[r2SCAN+U] monoclinic Sr8Mn8O21 in P2/m, monoclinic: mass density = 5.40 g/cm³, decomposition energy ΔE_d (compound minus competing phases) = 15 meV atom⁻¹
[VASP (PBEsol with hybrid band edges)] silicon–germanium containing 35% germanium and 10^20.2 aluminum atoms/cm³, annealed at 300 °C following growth at 600 °C in a hydrogen ambient of 10^−1 bar: log10 p (cm^-3) = 20.12, μ − μ_sat = 0.535 eV
[our DFT code (PBEsol)] Si: silicon with 1 O and 3 H added, in charge state −1, structure fad084: energy relative to the initial configuration = -0.99 eV
[VASP (PBEsol)] aluminum-doped 4H-SiC with a doping concentration of 10^18.6 cm⁻³, grown at 2200 °C, an anion share of 1 and a hydrogen pressure of 10^−1 bar (remark: hydrogen from H2 or its compound with the anion, whichever gives it the lower chemical potential; in holes, at the solubility limit): log10 of the maximum achievable doping in cm⁻³ = 20.70
[our DFT code and PySCF (periodic CASCI)] Cs2LiInF6:Cr³⁺ at 3 GPa: ²E doublet excited-state energy = 1.930 eV, ⁴T_2 absorption energy = 1.875 eV, Stokes shift (4T2) = 0.533 eV, luminescence energy = 1.342 eV
[r2SCAN] Mg2Pt in Fddd: formation enthalpy = -0.73 eV/atom; vs experimental value: Mg2Pt (I4/mcm): formation enthalpy = -195.6 kJ/mol (powder, 298 K, solution calorimetry in tin)
[PBEsol] three-coordinate F in the HfO2 layer of a HfO2 (3 nm)/SiO2 (1.6 nm) gate stack with an interface dipole of +0.2 V: equivalent oxide thickness = 2.28 nm
[RPBE] LaPd2P2 in I4/mmm, (103) surface: RPBE ΔE_ads(*C) = 3.55 eV, RPBE-calculated adsorption energy E_ads for CH3 = 1.01 eV, RPBE adsorption energy of C relative to that of CH3 = 2.54 eV
[HSE06 (33% exact exchange in cubic BN) with charge corrections] cubic BN doped with beryllium to a concentration of 10^18.6 cm⁻³ and annealed at 700 °C after growth at 1700 °C, anion share 1 and a hydrogen pressure of 10^−0.5 bar (remark: hydrogen from H2 or its compound with the anion, whichever gives it the lower chemical potential): thermal ionisation energy of the acceptor = 0.251 eV
[r2SCAN] hexagonal Nd2ZrC2Se in P63/mmc, hexagonal, (11-23) facet: surface energy per unit area = 1.09 J/m^2
[r2SCAN+rVV10] rhombohedral PtTe in R-3m, rhombohedral: mass density = 11.69 g/cm³, E_coh per atom = 4.68 eV/atom, density of states at the Fermi level = 0.443 per eV per atom
[r2SCAN+rVV10] monoclinic Li3TcO5 in C2/m, monoclinic, (001) facet: surface energy per unit area = 0.24 J/m^2
[VASP (PBEsol with hybrid band edges)] crystal of SnS grown at anion share 0.85 and a temperature of 700 °C, with sodium doping of 10^19.5 per cm³ (remark: in holes, at the solubility limit): log10 of the maximum achievable doping in cm⁻³ = 20.52
[r2SCAN] orthorhombic Ba(OH)2·H2O in Pmc21, orthorhombic: calculated smallest direct band-gap energy E_g,dir = 5.00 eV
[r2SCAN] CsCl-type CsF in Pm-3m: magnetic moment per atom = 0.00 μB per atom
[r2SCAN] rhombohedral NaLa8H8S6 in R-3m, rhombohedral: mass density = 4.92 g/cm³, E_coh per atom = 4.56 eV/atom, density of states at the Fermi level = 0.101 per eV per atom
[HSE06] orthorhombic ZnBeTe2 in Pmc21, orthorhombic: calculated smallest direct band-gap energy E_g,dir = 2.74 eV
[HSE06] YRhTe in F-43m: calculated smallest direct band-gap energy E_g,dir = 0.96 eV
[our DFT code (LDA)] solute In in host Rh (T = 350 °C, +0.5 GPa applied) (remark: positive pressure is hydrostatic tension): solute-vacancy binding energy E_b = 0.252 eV, barrier for the solute jump into a neighboring vacancy = 0.832 eV, relaxation volume of the solute = 4.91 Å3, log10 solute diff. coeff. (cm2/s) = -30.51
[HSE06+D3] GeIBr in R-3m: formation enthalpy = -0.43 eV/atom
[r2SCAN] cubic PrFe4P12 in Im-3, cubic: formation enthalpy = -0.54 eV/atom
[r2SCAN] tetragonal V5Si3 (pentavanadium trisilicide) in I4/mcm, tetragonal: average volume per atom = 12.8 Å3/atom; vs experimental value: volume = 13.21 Å³/atom (diffraction)
[PBE] orthorhombic Rh3Ir in Pnnm, orthorhombic: average volume per atom = 14.2 Å3/atom
[PET-MAD corrected by r2SCAN, by classical dynamics] monoclinic Sr5Ni3Ga2O14 in C2, monoclinic, element: O, temperature: 1200, vacancies: 2: log₁₀ D_tr of O (or upper bound) at 1200 K for a vacancy fraction of 2% on its sublattice (classical MD, DFT-corrected potential) = -5.89 cm²/s, log₁₀ of the MD-simulated 1200 K O ionic conductivity σ (O vacancy fraction 2%, DFT-corrected machine-learning potential, may be an upper limit) = -0.17 S/cm, Arrhenius activation energy of oxygen diffusivity with 2% of oxygen sites unoccupied from MD simulations using a DFT-corrected machine-learning potential = 0.23 eV
[HSE06] LaMgFeH7 in R-3m: calculated smallest direct band-gap energy E_g,dir = 3.01 eV
[PBE] orthorhombic CaAu in Pnma, orthorhombic, (110) facet: surface energy per unit area = 0.68 J/m^2
[r2SCAN] orthorhombic LaAu in Cmcm, orthorhombic, (111) facet: surface energy per unit area = 0.83 J/m^2
[r2SCAN] orthorhombic BaZn2 in Imma, orthorhombic: magnetic moment per atom = 0.00 μB per atom
[r2SCAN] cubic SrPd3 in Pm-3m, cubic, point defect H_i: H–host binding energy for a single guest atom = 0.69 eV, lattice volume expansion due to a single hydrogen interstitial = 4.2 Å3, net cell magnetic moment change ΔM for one added H atom = 0.00 μB
[r2SCAN] rhombohedral ScMo6S8 in R-3, rhombohedral: decomposition energy ΔE_d (compound minus competing phases) = 29 meV atom⁻¹, density of states at the Fermi level = 0.32 per eV per atom
[r2SCAN] orthorhombic PbHfO4 in Cmmm, orthorhombic: average volume per atom = 13.3 Å3/atom
[r2SCAN+rVV10] tetragonal CsThNi4Ge4 in P4/mmm, tetragonal: largest atomic magnetic moment = 0.11 μB, magnetisation μ_0M = 0.05 T, abs((N_↑ − N_↓)/(N_↑ + N_↓)) at E_F = 17 %, ferromagnetic stabilization energy relative to the lowest competing magnetic order = 1 meV per magnetic atom